{"compound": "hexagonal Ta4C3P", "space_group": "P63/mmc", "method": "r2SCAN+rVV10", "atomic volume [Å³ per atom]": 12.2}
{"compound": "rhombohedral Au6SnGe3Si6P12", "space_group": "R3m", "method": "r²SCAN", "atomic volume [Å³ per atom]": 19.0}
{"compound": "orthorhombic ReIr", "space_group": "Pmma", "method": "r²SCAN", "atomic volume [Å³ per atom]": 14.3}
{"compound": "hexagonal Sc2BSe", "space_group": "P63/mmc", "method": "GGA-PBEsol", "atomic volume [Å³ per atom]": 17.0}
{"compound": "SnGe3B12", "space_group": "Ima2", "method": "r²SCAN", "atomic volume [Å³ per atom]": 11.1}
{"compound": "Ca2Rh3In", "space_group": "R-3m", "method": "r²SCAN", "atomic volume [Å³ per atom]": 19.1}
{"compound": "Zn4ZrMo6N12", "space_group": "P312", "method": "r2SCANh", "atomic volume [Å³ per atom]": 10.3}
{"compound": "Tl2WO3(TeO3)", "space_group": "P213", "method": "r²SCAN", "atomic volume [Å³ per atom]": 16.5}
{"compound": "rhombohedral RbNiGa4As2", "space_group": "R-3m", "method": "r²SCAN", "atomic volume [Å³ per atom]": 21.1}
{"compound": "tetragonal lithium oxide", "space_group": "I41/amd", "method": "r²SCAN", "atomic volume [Å³ per atom]": 10.7, "observed": "Li2O (Fm-3m): volume 8.23 Å³/atom (diffraction)"}
{"compound": "tetragonal CaIrSi", "space_group": "P4/nmm", "method": "r²SCAN", "atomic volume [Å³ per atom]": 19.7}
{"compound": "Si2OBr6", "space_group": "Pa-3", "method": "HSE", "atomic volume [Å³ per atom]": 49.0}
{"compound": "rhombohedral CaLaSe2", "space_group": "R-3m", "method": "r²SCAN", "atomic volume [Å³ per atom]": 27.2}
{"compound": "rhombohedral Os3H", "space_group": "R-3c", "method": "r²SCAN", "atomic volume [Å³ per atom]": 11.0}
{"compound": "tetragonal magnesium germanium arsenide", "space_group": "P-4m2", "method": "r²SCAN", "atomic volume [Å³ per atom]": 24.6}
{"compound": "K2MgGeO4", "space_group": "Pca21", "method": "HSE", "atomic volume [Å³ per atom]": 15.6}
{"compound": "double perovskite Cs2AgInF6", "space_group": "Fm-3m", "method": "r²SCAN", "atomic volume [Å³ per atom]": 18.6}
{"compound": "InGe2Se", "space_group": "P-3m1", "method": "HSE06+D3", "atomic volume [Å³ per atom]": 25.3}
{"compound": "hexagonal K8CdZn7As8", "space_group": "P-6m2", "method": "r2SCAN+rVV10", "atomic volume [Å³ per atom]": 26.1}
{"compound": "rhombohedral CrVO3", "space_group": "R3c", "method": "r2SCAN+U", "atomic volume [Å³ per atom]": 9.9}
{"compound": "monoclinic Zn4CoFe2GaSn4N12", "space_group": "C2", "method": "r²SCAN", "atomic volume [Å³ per atom]": 12.7}
{"compound": "hexagonal YCuO2", "space_group": "P-6m2", "method": "r2SCAN+U", "atomic volume [Å³ per atom]": 15.0}
{"compound": "monoclinic Cu2HfSe3", "space_group": "C2/m", "method": "r2SCAN+rVV10", "atomic volume [Å³ per atom]": 20.4}
{"compound": "monoclinic tridymite (silica)", "space_group": "Cc", "method": "r²SCAN", "atomic volume [Å³ per atom]": 14.8, "observed": "volume 14.74 Å³/atom (298 K, diffraction)"}